Calculated properties

Formula, Space group, System, experimental value, Functional, Remark, Result
LiOH, P4/nmm, -2.4% uniaxial deformation along [110], "unstrained LiOH (P4/nmm): highest zone-centre phonon 3678 cm⁻¹ (powder, infrared absorption)", r2SCAN+D3(BJ), without LO-TO splitting, highest Γ-point phonon frequency 3860 cm^-1
HgBi₂TiO₆, P4mm, -, -, PBE+D3(BJ), -, theoretical direct band gap 2.085 eV